Calculated properties

r²SCAN+rVV10 run on K2(NO3)(N3) in P-421m, No. 113 finished: formation energy = -0.72 eV atom⁻¹
r²SCAN+rVV10 run on Li7MgCu4Ge3Si in P-42m, No. 111 finished: formation energy = -0.30 eV atom⁻¹
r²SCAN+U run on Cu3AuO2 in R-3m, No. 166 finished: formation energy = -0.45 eV atom⁻¹
r2SCAN meta-GGA run on OsSi2 (osmium disilicide) in Cmce, No. 64 finished: formation energy = -0.48 eV atom⁻¹; vs experiment: formation enthalpy = -24.6 kcal/mol, or -0.356 eV/atom (298 K)
HSE06 hybrid DFT run on TiGeO4 in I-4m2, No. 119 finished: formation energy = -2.40 eV atom⁻¹
r2SCAN meta-GGA run on Zn2HfTiN4 in Pmn21, No. 31 finished: formation energy = -1.09 eV atom⁻¹
HSE06 hybrid DFT run on Zn2Pt3O8 in P4332, No. 212 finished: formation energy = -0.76 eV atom⁻¹
r²SCAN+rVV10 run on GaSi3Se in P-3m1, No. 164 finished: formation energy = -0.27 eV atom⁻¹
HSE06 hybrid DFT run on CrVO4-type titanium orthosilicate finished: formation energy = -2.91 eV atom⁻¹
DFT-LDA run on IrTe2 in P2/m finished: formation energy = -0.29 eV atom⁻¹
r²SCAN+rVV10 run on LiPtHg in F-43m, No. 216 finished: formation energy = -0.14 eV atom⁻¹
r2SCAN meta-GGA run on HgNb6S8 in P-3 finished: formation energy = -1.21 eV atom⁻¹
r2SCAN meta-GGA run on GaAlN2 in Pna21, No. 33 finished: formation energy = -1.14 eV atom⁻¹
r2SCAN meta-GGA run on CdZn2TeIBr3 in C2221, No. 20 finished: formation energy = -0.83 eV atom⁻¹
r2SCAN meta-GGA run on TaFeCo4 in P4/mmm, No. 123 finished: formation energy = -0.08 eV atom⁻¹
r2SCAN meta-GGA run on GdAsO in Imm2 finished: formation energy = -2.48 eV atom⁻¹
HSE06 hybrid DFT run on Al4O2(BO4)(BO3) in Cmc21, No. 36 finished: formation energy = -2.92 eV atom⁻¹; vs experiment: Al4O2(BO4)(BO3) (orthorhombic): formation enthalpy = -4690.7 kJ/mol, or -3.2411 eV/atom (298 K)
r2SCAN meta-GGA run on Mg2Hg in P6222, No. 180 finished: formation energy = -0.14 eV atom⁻¹; vs experiment: Mg2Hg (phase not stated): formation enthalpy = -79.9 kJ/mol, or -0.276 eV/atom (298 K, Knudsen effusion mass spectrometry)
r2SCAN meta-GGA run on LuBiO2 in R-3m, No. 166 finished: formation energy = -2.57 eV atom⁻¹
r2SCAN meta-GGA run on Si4TeO11 in R-3c, No. 167 finished: formation energy = -2.46 eV atom⁻¹
r2SCAN meta-GGA run on Al2Si in Immm, No. 71 finished: formation energy = 0.20 eV atom⁻¹
r²SCAN+rVV10 run on Hg4Ga2Te6IBr in P1, No. 1 finished: formation energy = -0.32 eV atom⁻¹
r2SCAN meta-GGA run on Cd2B9N9 in P-6, No. 174 finished: formation energy = -1.23 eV atom⁻¹
r2SCAN meta-GGA run on Y2Ir3Cu in R-3m, No. 166 finished: formation energy = -0.72 eV atom⁻¹
HSE06 hybrid DFT run on SrBi2Ta2O9 (strontium bismuth tantalate) in I4/mmm, No. 139 finished: formation energy = -2.39 eV atom⁻¹
r2SCAN meta-GGA run on W12Si23Bi4As in P4/nmm, No. 129 finished: formation energy = -0.25 eV atom⁻¹
r²SCAN+rVV10 run on CaMgP8 in C2221, No. 20 finished: formation energy = -0.47 eV atom⁻¹
r2SCAN meta-GGA run on MgCdGe2P4 in I-4 finished: formation energy = -0.29 eV atom⁻¹
vdW-DF-cx run on 3R-molybdenum ditelluride finished: formation energy = -0.26 eV atom⁻¹; vs experiment: MoTe2 (P21/m): formation enthalpy = -84 kJ/mol, or -0.2902 eV/atom (powder, 298.15 K, quoted from O'Hare and Hope)
DFT (PBEsol) run on ZrMoGe in I4/mmm, No. 139 finished: formation energy = -0.62 eV atom⁻¹
r²SCANh run on MgCdSb2 in P21/c, No. 14 finished: formation energy = -0.27 eV atom⁻¹
r2SCAN meta-GGA run on BaGe2P2 in R-3m, No. 166 finished: formation energy = -0.42 eV atom⁻¹